First-principles data

Compound & Symmetry & Case & experiment & Method & V/N [Å³/atom] \\
\hline
Au$_{2}$Ga & Fm-3m & - & Au2Ga (Cmc21): volume 16.81 Å³/atom (diffraction) & BLYP & 21.1 \\
C$_{16}$H$_{8}$F$_{6}$O$_{6}$S$_{2}$ & P-1 & P = 1.5 GPa & C16H8F6O6S2 (P-1) at ambient pressure: volume 11.34 Å³/atom (100 K, diffraction) & r2SCAN+D4 & 10.2 \\
VO$_{2}$(R) & - & - & volume 9.77 Å³/atom (diffraction) & DFT (PBEsol) & 9.6 \\
CdAl$_{2}$GeO$_{6}$ & P-3m1 & - & - & r2SCAN+D3(BJ) & 11.1 \\
WIr$_{2}$ & C2/m & - & - & r2SCAN+rVV10 & 14.6 \\
cubic BiF$_{3}$ & - & - & volume 12.09 Å³/atom (295 K, diffraction) & DFT (r2SCAN) & 11.6 \\
Co$_{4}$N & Pm-3m & (001)-plane biaxial strain: +1.5% & - & SevenNet-l3i5 (machine-learned potential) & 10.5 \\
double perovskite Ca$_{2}$MgWO$_{6}$ & - & - & volume 11.60 Å³/atom (293 K, diffraction) & DFT (PBEsol) & 11.5 \\
Pb$_{2}$ZrSnO$_{6}$ & P4/mmm & - & - & SevenNet-l3i5 (machine-learned potential) & 14.5 \\
KBa$_{2}$BiO$_{5}$ & Immm & - & - & DFT (r2SCAN) & 18.8 \\
SiAs & Pnnm & P = 8 GPa & - & hybrid DFT (HSE06) & 18.2 \\
L12 Pd$_{3}$Sn & Pm-3m & - & volume 15.61 Å³/atom (diffraction) & DFT (r2SCAN) & 16.0 \\
NbSn2 & Fddd & at 4 GPa & NbSn2 (Fddd) at ambient pressure: volume 22.12 Å³/atom (diffraction) & DFT (PBEsol) & 21.2 \\
C8H10 & P21/c & at 2 GPa & C8H10 (P21/c) at ambient pressure: volume 9.18 Å³/atom (160 K, diffraction) & rVV10 & 7.5 \\
Dy$_{6}$Co$_{2}$Sn & Immm & - & - & DFT (PBE) & 25.1 \\
Ni$_{7}$Cu$_{2}$ & P-31m & P = 4 GPa & - & PET-OMat-S (machine-learned potential) & 10.7 \\